Simulation summary

[r2SCAN] Ga2O9Se3 [P6_3/m]: G-modulus = 23.5 GPa, Young's modulus E = 61.0 GPa, negative ratio of transverse to axial strain = 0.30, D_calc = 3.49 g cm⁻³, bulk modulus = 49.2 GPa, universal anisotropy factor A_U = 1.4
[r2SCAN] O5Sc2Sr3Te [P4/mmm]: G-modulus = 49.4 GPa, Young's modulus E = 125 GPa, negative ratio of transverse to axial strain = 0.27, D_calc = 4.88 g cm⁻³, bulk modulus = 84.4 GPa, universal anisotropy factor A_U = 0.56
[r2SCAN] Au2NiSc4Zn [R-3m]: G-modulus = 41.7 GPa, Young's modulus E = 111 GPa, negative ratio of transverse to axial strain = 0.33, D_calc = 7.93 g cm⁻³, bulk modulus = 107 GPa, universal anisotropy factor A_U = 0.35
[r2SCAN] GaPt2Sc2 [Immm]: G-modulus = 44.4 GPa, Young's modulus E = 120 GPa, negative ratio of transverse to axial strain = 0.36, D_calc = 10.1 g cm⁻³, bulk modulus = 138 GPa, universal anisotropy factor A_U = 2.0
[r2SCAN] Cu2FeS4Si [I-42m]: G-modulus = 34.9 GPa, Young's modulus E = 92.4 GPa, negative ratio of transverse to axial strain = 0.32, D_calc = 3.95 g cm⁻³, bulk modulus = 86.7 GPa, universal anisotropy factor A_U = 0.96 [expt.: Cu2FeS4Si (orthorhombic, Pmn21): density = 3.85 g/cm³ (calculated from X-ray cell)]
[r2SCAN] Y12Ni5Al [Immm]: G-modulus = 26.2 GPa, Young's modulus E = 68.4 GPa, negative ratio of transverse to axial strain = 0.30, D_calc = 5.20 g cm⁻³, bulk modulus = 58.1 GPa, universal anisotropy factor A_U = 0.19
[r2SCAN] alpha-S3Tb2: G-modulus = 45.7 GPa, Young's modulus E = 116 GPa, negative ratio of transverse to axial strain = 0.27, D_calc = 6.31 g cm⁻³, bulk modulus = 84.4 GPa, universal anisotropy factor A_U = 0.27 [expt.: density = 6.35 g/cm³ (orthorhombic)]
[r2SCAN] MgRuY4Zn2 [R-3m]: G-modulus = 32.6 GPa, Young's modulus E = 84.1 GPa, negative ratio of transverse to axial strain = 0.29, D_calc = 5.57 g cm⁻³, bulk modulus = 66.9 GPa, universal anisotropy factor A_U = 0.43
[r2SCAN+rVV10] BiMgNa [P4/nmm]: G-modulus = 16.2 GPa, Young's modulus E = 40.5 GPa, negative ratio of transverse to axial strain = 0.25, D_calc = 4.99 g cm⁻³, bulk modulus = 27.4 GPa, universal anisotropy factor A_U = 0.63
[r2SCAN] CoNb3S6 [P6_322]: G-modulus = 62.1 GPa, Young's modulus E = 150 GPa, negative ratio of transverse to axial strain = 0.21, D_calc = 5.04 g cm⁻³, bulk modulus = 82.6 GPa, universal anisotropy factor A_U = 0.34 [expt.: density = 5.14 g/cm³ (X-ray)]
[r2SCAN] AgCu2SeTe [P2_1/m]: G-modulus = 9.5 GPa, Young's modulus E = 26.4 GPa, negative ratio of transverse to axial strain = 0.39, D_calc = 7.01 g cm⁻³, bulk modulus = 40.2 GPa, universal anisotropy factor A_U = 2.5
[r2SCAN] Co2PdZr3 [P4/mmm]: G-modulus = 49.9 GPa, Young's modulus E = 134 GPa, negative ratio of transverse to axial strain = 0.34, D_calc = 8.01 g cm⁻³, bulk modulus = 136 GPa, universal anisotropy factor A_U = 0.11
[r2SCAN+U] ilmenite-type Cl3MnNa: G-modulus = 13.1 GPa, Young's modulus E = 34.5 GPa, negative ratio of transverse to axial strain = 0.32, D_calc = 2.61 g cm⁻³, bulk modulus = 31.0 GPa, universal anisotropy factor A_U = 0.20 [expt.: density = 2.62 g/cm³ (ilmenite type, 293 K, immersion in toluene)]
[r2SCAN] Cs4H10Mg3 [Cmce]: G-modulus = 14.6 GPa, Young's modulus E = 35.4 GPa, negative ratio of transverse to axial strain = 0.21, D_calc = 3.24 g cm⁻³, bulk modulus = 20.6 GPa, universal anisotropy factor A_U = 0.10
[r2SCAN+U] F12K3Mn4 [Im-3m]: G-modulus = 31.1 GPa, Young's modulus E = 82.6 GPa, negative ratio of transverse to axial strain = 0.33, D_calc = 3.38 g cm⁻³, bulk modulus = 80.0 GPa, universal anisotropy factor A_U = 0.02
[r2SCAN] Ca3Ag3Au2 [P-62m]: G-modulus = 23.4 GPa, Young's modulus E = 61.6 GPa, negative ratio of transverse to axial strain = 0.32, D_calc = 7.44 g cm⁻³, bulk modulus = 55.4 GPa, universal anisotropy factor A_U = 0.31
[r2SCAN] Sc3Ni4Ge4 [Immm]: G-modulus = 85.7 GPa, Young's modulus E = 213 GPa, negative ratio of transverse to axial strain = 0.25, D_calc = 6.68 g cm⁻³, bulk modulus = 140 GPa, universal anisotropy factor A_U = 0.05
[r2SCAN] AgAs2CuSr2 [P-6m2]: G-modulus = 38.9 GPa, Young's modulus E = 95.6 GPa, negative ratio of transverse to axial strain = 0.23, D_calc = 5.79 g cm⁻³, bulk modulus = 56.4 GPa, universal anisotropy factor A_U = 0.29
[r2SCAN] MnPt9Sc2 [P4/mmm]: G-modulus = 94.3 GPa, Young's modulus E = 248 GPa, negative ratio of transverse to axial strain = 0.31, D_calc = 17 g cm⁻³, bulk modulus = 220 GPa, universal anisotropy factor A_U = 0.30
[r2SCAN+rVV10] CH8N3O3P [P2_1]: G-modulus = 7.6 GPa, Young's modulus E = 20.0 GPa, negative ratio of transverse to axial strain = 0.32, D_calc = 1.65 g cm⁻³, bulk modulus = 14.2 GPa, universal anisotropy factor A_U = 3.9
[r2SCAN] SrMg2Au [Cmcm]: G-modulus = 20.7 GPa, Young's modulus E = 52.6 GPa, negative ratio of transverse to axial strain = 0.27, D_calc = 5.29 g cm⁻³, bulk modulus = 37.6 GPa, universal anisotropy factor A_U = 0.67
[r2SCAN] Ag2Hf3OF12 [R-3m]: G-modulus = 39.2 GPa, Young's modulus E = 102 GPa, negative ratio of transverse to axial strain = 0.30, D_calc = 7.33 g cm⁻³, bulk modulus = 75.4 GPa, universal anisotropy factor A_U = 1.1
[r2SCAN+U] MnNaO4V [Pnma]: G-modulus = 36.5 GPa, Young's modulus E = 95.9 GPa, negative ratio of transverse to axial strain = 0.31, D_calc = 3.70 g cm⁻³, bulk modulus = 85.5 GPa, universal anisotropy factor A_U = 0.54
[r2SCAN] Mn [Cmcm]: G-modulus = 47.9 GPa, Young's modulus E = 117 GPa, negative ratio of transverse to axial strain = 0.23, D_calc = 6.21 g cm⁻³, bulk modulus = 70.4 GPa, universal anisotropy factor A_U = 0.62 [expt.: Mn (I-43m): Young's modulus = 191 GPa (293 K, annealed), Poisson's ratio = 0.24 (polycrystal, derived from measured elastic moduli), bulk modulus = 131 GPa (powder, X-ray diffraction in a diamond anvil cell to 42 GPa); Mn (alpha, I-43m): density = 7.44 g/cm³ (293 K); Mn (α, complex cubic, I-43m): shear modulus = 77.6 GPa]